Computed values

crystal  space group  system  functional  result  experiment
AlCu3In2Pt6  C2/m, No. 12  -  GGA-PBEsol  mean distance from the Pt site to its 12 nearest neighbours 2.753 Å  -
Cu3GaTe4  I-42m, No. 121  -  GGA-PBEsol  elastic constant C33 72.47 GPa; elastic constant C44 19.31 GPa; Poisson's ratio (Hill average) 0.400; longitudinal speed of sound in a polycrystal 3.543 km/s; transverse speed of sound in a polycrystal 1.449 km/s; elastic Debye temperature 166.1 K  -
Ge5Se12Sn  C2, No. 5  +1% uniaxial strain along [100]  r²SCAN  calculated band gap 1.90 eV  -
Co8Mn  I4/mmm, No. 139  -  r²SCAN  lattice constant a 7.522 Å; lattice constant c 3.544 Å; density 8.717 g/cm³; mean distance to the nearest neighbour 2.428 Å  -
potassium chloride  -  -  GW (G₀W₀@PBE)  calculated band gap 8.14 eV  band gap 8.1 eV (threshold of recombination-luminescence excitation)
Pd5Pt  P-62m, No. 189  -  BEEF-vdW  density of states within about 0.2 eV of the Fermi level 2.455 states/eV per atom  -
Al2Ba2Se9SnSr  P-3m1, No. 164  -  MACE-MPA-0 (machine-learned potential)  volume 27.5 Å³/atom  -
In2Al5P6As  R3m  -  HSE  volume 22.2 Å³/atom  -